{"formula": "Al2MgGeN4", "sg": "I-42m", "xc": "PET-OMAD-S (machine-learned potential)", "second-order elastic constant C44 [GPa]": 144.2, "Poisson's ratio νH in the Hill approximation": 0.272, "polycrystalline P-wave velocity [km s⁻¹]": 8.824, "vt (polycrystal) [km s⁻¹]": 4.939, "elastic-constant Debye temperature TD [K]": 733.6}
{"formula": "SnCdS3", "sg": "R-3", "xc": "MACE-MPA-0+D3(BJ) (machine-learned potential)", "second-order elastic constant C44 [GPa]": 9.96, "Poisson's ratio νH in the Hill approximation": 0.386}
{"formula": "Sc2InYN4", "sg": "R-3m", "xc": "PET-OMAD-S (machine-learned potential)", "second-order elastic constant C44 [GPa]": 100.6, "Poisson's ratio νH in the Hill approximation": 0.236, "polycrystalline P-wave velocity [km s⁻¹]": 7.452, "vt (polycrystal) [km s⁻¹]": 4.382, "elastic-constant Debye temperature TD [K]": 627.1}
{"formula": "Ga2WTi5", "sg": "I4/mmm", "xc": "PET-OMat-S (machine-learned potential)", "second-order elastic constant C44 [GPa]": 76.75, "Poisson's ratio νH in the Hill approximation": 0.335, "polycrystalline P-wave velocity [km s⁻¹]": 5.133, "vt (polycrystal) [km s⁻¹]": 2.558, "elastic-constant Debye temperature TD [K]": 337.7}
{"formula": "SnAuAs", "sg": "P3m1", "xc": "SevenNet-l3i5 (machine-learned potential)", "second-order elastic constant C44 [GPa]": 27.89, "Poisson's ratio νH in the Hill approximation": 0.379, "polycrystalline P-wave velocity [km s⁻¹]": 3.105, "vt (polycrystal) [km s⁻¹]": 1.371, "elastic-constant Debye temperature TD [K]": 161.7}
{"formula": "MgAl2Se4", "sg": "P-42m", "xc": "PET-OMAD-S (machine-learned potential)", "second-order elastic constant C44 [GPa]": 21.79, "Poisson's ratio νH in the Hill approximation": 0.293}
{"formula": "BaB2HfO6", "sg": "R-3", "xc": "PET-MAD-S 1.6 (machine-learned potential)", "second-order elastic constant C44 [GPa]": 21.59, "Poisson's ratio νH in the Hill approximation": 0.327, "polycrystalline P-wave velocity [km s⁻¹]": 5.203, "vt (polycrystal) [km s⁻¹]": 2.639, "elastic-constant Debye temperature TD [K]": 374.4}
{"formula": "PdTiZr", "sg": "I4mm", "xc": "EAM (force field)", "remark": "doubtful: it relaxed to a cell whose proportions differ from the given one's by over 8%", "second-order elastic constant C44 [GPa]": 67.82, "Poisson's ratio νH in the Hill approximation": 0.412, "polycrystalline P-wave velocity [km s⁻¹]": 4.952, "vt (polycrystal) [km s⁻¹]": 1.915, "elastic-constant Debye temperature TD [K]": 242.9}
{"formula": "Ga2CuAsS2", "sg": "I-4m2", "xc": "PET-MAD-S 1.6 (machine-learned potential)", "second-order elastic constant C44 [GPa]": 47.54, "Poisson's ratio νH in the Hill approximation": 0.286, "polycrystalline P-wave velocity [km s⁻¹]": 5.030, "vt (polycrystal) [km s⁻¹]": 2.755, "elastic-constant Debye temperature TD [K]": 336.3}
{"formula": "Sn3BaO4", "sg": "P-62c", "xc": "MACE-MPA-0 (machine-learned potential)", "second-order elastic constant C44 [GPa]": 29.05, "Poisson's ratio νH in the Hill approximation": 0.299, "polycrystalline P-wave velocity [km s⁻¹]": 3.361, "vt (polycrystal) [km s⁻¹]": 1.798, "elastic-constant Debye temperature TD [K]": 220.0}
{"formula": "GaInB2N4", "sg": "I-42m", "xc": "PET-OMat-S (machine-learned potential)", "second-order elastic constant C44 [GPa]": 147.2, "Poisson's ratio νH in the Hill approximation": 0.245, "empirically predicted hardness HV [GPa]": 20.22, "polycrystalline P-wave velocity [km s⁻¹]": 8.271, "vt (polycrystal) [km s⁻¹]": 4.806, "elastic-constant Debye temperature TD [K]": 752.6}
{"formula": "Al3As2Sb", "sg": "I-4m2", "xc": "PET-OMAD-S (machine-learned potential)", "second-order elastic constant C44 [GPa]": 42.77, "Poisson's ratio νH in the Hill approximation": 0.273, "empirically predicted hardness HV [GPa]": 4.890, "polycrystalline P-wave velocity [km s⁻¹]": 5.138, "vt (polycrystal) [km s⁻¹]": 2.873, "elastic-constant Debye temperature TD [K]": 326.2}
{"formula": "Al5GaAs5Sb", "sg": "P3m1", "xc": "PET-OMat-S (machine-learned potential)", "second-order elastic constant C44 [GPa]": 33.41, "Poisson's ratio νH in the Hill approximation": 0.250, "empirically predicted hardness HV [GPa]": 5.604, "polycrystalline P-wave velocity [km s⁻¹]": 5.316, "vt (polycrystal) [km s⁻¹]": 3.070, "elastic-constant Debye temperature TD [K]": 348.7}
{"formula": "GaIrTiSr", "sg": "F-43m", "xc": "r2SCAN meta-GGA", "second-order elastic constant C44 [GPa]": 0.87, "Poisson's ratio νH in the Hill approximation": 0.465, "polycrystalline P-wave velocity [km s⁻¹]": 3.724, "vt (polycrystal) [km s⁻¹]": 0.959, "elastic-constant Debye temperature TD [K]": 124.2}
{"formula": "HgNaKTe2", "sg": "I-4m2", "xc": "vdW-DF3-opt1", "second-order elastic constant C44 [GPa]": 2.75, "Poisson's ratio νH in the Hill approximation": 0.361}
{"formula": "AlFeBiLaO6", "sg": "R3", "xc": "DFT (PBEsol)", "remark": "not the ground state", "second-order elastic constant C44 [GPa]": 75.73, "max. atomic spin moment ms [Bohr magnetons]": 3.876, "Poisson's ratio νH in the Hill approximation": 0.291, "polycrystalline P-wave velocity [km s⁻¹]": 5.945, "vt (polycrystal) [km s⁻¹]": 3.227, "elastic-constant Debye temperature TD [K]": 475.4}
{"formula": "AgCuTlInTe4", "sg": "I-4", "xc": "DFT (PBEsol)", "second-order elastic constant C44 [GPa]": 22.17, "Poisson's ratio νH in the Hill approximation": 0.346, "polycrystalline P-wave velocity [km s⁻¹]": 3.177, "vt (polycrystal) [km s⁻¹]": 1.542, "elastic-constant Debye temperature TD [K]": 162.8}
{"formula": "CrHfC", "sg": "P3m1", "xc": "HSE06 hybrid DFT", "second-order elastic constant C44 [GPa]": -5.68, "max. atomic spin moment ms [Bohr magnetons]": 2.466}
{"formula": "InNi2Y", "sg": "P63/mmc", "xc": "SevenNet-0 (machine-learned potential)", "second-order elastic constant C44 [GPa]": 33.31, "Poisson's ratio νH in the Hill approximation": 0.373, "polycrystalline P-wave velocity [km s⁻¹]": 4.287, "vt (polycrystal) [km s⁻¹]": 1.927, "elastic-constant Debye temperature TD [K]": 247.0}
{"formula": "Ag5Si", "sg": "P-62m", "xc": "SevenNet-l3i5 (machine-learned potential)", "second-order elastic constant C44 [GPa]": 4.04, "Poisson's ratio νH in the Hill approximation": 0.454, "polycrystalline P-wave velocity [km s⁻¹]": 3.393, "vt (polycrystal) [km s⁻¹]": 0.981, "elastic-constant Debye temperature TD [K]": 128.3}
{"formula": "AgCuCdGeS4", "sg": "I-4", "xc": "PET-MAD-S 1.6 (machine-learned potential)", "second-order elastic constant C44 [GPa]": 27.90, "Poisson's ratio νH in the Hill approximation": 0.363, "polycrystalline P-wave velocity [km s⁻¹]": 4.358, "vt (polycrystal) [km s⁻¹]": 2.020, "elastic-constant Debye temperature TD [K]": 244.3}
{"formula": "Co3ZrSi2", "sg": "P6/mmm", "xc": "PET-OMat-S (machine-learned potential)", "second-order elastic constant C44 [GPa]": 112.3, "Poisson's ratio νH in the Hill approximation": 0.247, "polycrystalline P-wave velocity [km s⁻¹]": 7.094, "vt (polycrystal) [km s⁻¹]": 4.111, "elastic-constant Debye temperature TD [K]": 579.5}
{"formula": "hcp Ba", "sg": "P63/mmc", "xc": "PET-OMAD-S (machine-learned potential)", "second-order elastic constant C44 [GPa]": 4.79, "Poisson's ratio νH in the Hill approximation": 0.230, "polycrystalline P-wave velocity [km s⁻¹]": 1.783, "vt (polycrystal) [km s⁻¹]": 1.056, "elastic-constant Debye temperature TD [K]": 89.76, "measured": "Ba (Im-3m): longitudinal speed of sound = 2.08 km/s (295 K), transverse speed of sound = 1.28 km/s, Debye temperature = 110 K (approximate value); Ba (bcc, Im-3m): Poisson's ratio = 0.28 (polycrystal, derived from measured elastic moduli)"}
{"formula": "TlLi2PO4", "sg": "I-42m", "xc": "HSEsol", "second-order elastic constant C44 [GPa]": -13.73}
{"formula": "Hg4ZnSe4Te", "sg": "I-4m2", "xc": "MACE-MPA-0 (machine-learned potential)", "second-order elastic constant C44 [GPa]": 22.12, "Poisson's ratio νH in the Hill approximation": 0.343, "polycrystalline P-wave velocity [km s⁻¹]": 2.908, "vt (polycrystal) [km s⁻¹]": 1.422, "elastic-constant Debye temperature TD [K]": 152.1}
{"formula": "Sc2Zn2MgO6", "sg": "R3m", "xc": "SevenNet-l3i5 (machine-learned potential)", "second-order elastic constant C44 [GPa]": 47.70, "Poisson's ratio νH in the Hill approximation": 0.332, "polycrystalline P-wave velocity [km s⁻¹]": 7.118, "vt (polycrystal) [km s⁻¹]": 3.571, "elastic-constant Debye temperature TD [K]": 512.9}
{"formula": "Zn2Ti3Hf", "sg": "P4mm", "xc": "PET-OMat-S (machine-learned potential)", "second-order elastic constant C44 [GPa]": 90.41, "Poisson's ratio νH in the Hill approximation": 0.296, "polycrystalline P-wave velocity [km s⁻¹]": 4.817, "vt (polycrystal) [km s⁻¹]": 2.594, "elastic-constant Debye temperature TD [K]": 334.1}
{"formula": "IrCr7", "sg": "I4/mmm", "xc": "PET-OMat-S (machine-learned potential)", "second-order elastic constant C44 [GPa]": 103.5, "Poisson's ratio νH in the Hill approximation": 0.287, "polycrystalline P-wave velocity [km s⁻¹]": 5.993, "vt (polycrystal) [km s⁻¹]": 3.274, "elastic-constant Debye temperature TD [K]": 474.6}
{"formula": "Hg4MgS4Se", "sg": "R3m", "xc": "MACE-MPA-0 (machine-learned potential)", "second-order elastic constant C44 [GPa]": 13.15, "Poisson's ratio νH in the Hill approximation": 0.352, "polycrystalline P-wave velocity [km s⁻¹]": 3.289, "vt (polycrystal) [km s⁻¹]": 1.572, "elastic-constant Debye temperature TD [K]": 175.1}
{"formula": "In7As2Sb5", "sg": "R3m", "xc": "MACE-MPA-0+D3(BJ) (machine-learned potential)", "second-order elastic constant C44 [GPa]": 15.01, "Poisson's ratio νH in the Hill approximation": 0.335, "empirically predicted hardness HV [GPa]": 2.617, "polycrystalline P-wave velocity [km s⁻¹]": 3.527, "vt (polycrystal) [km s⁻¹]": 1.756, "elastic-constant Debye temperature TD [K]": 182.9}
{"formula": "Hg4SSe3", "sg": "P3m1", "xc": "DFT (PBEsol)", "second-order elastic constant C44 [GPa]": 11.99, "Poisson's ratio νH in the Hill approximation": 0.377, "polycrystalline P-wave velocity [km s⁻¹]": 3.004, "vt (polycrystal) [km s⁻¹]": 1.336, "elastic-constant Debye temperature TD [K]": 147.9}
{"formula": "ZrAuIn2", "sg": "P4/mmm", "xc": "MACE-MPA-0 (machine-learned potential)", "second-order elastic constant C44 [GPa]": 57.58, "Poisson's ratio νH in the Hill approximation": 0.302, "polycrystalline P-wave velocity [km s⁻¹]": 3.909, "vt (polycrystal) [km s⁻¹]": 2.082, "elastic-constant Debye temperature TD [K]": 250.9}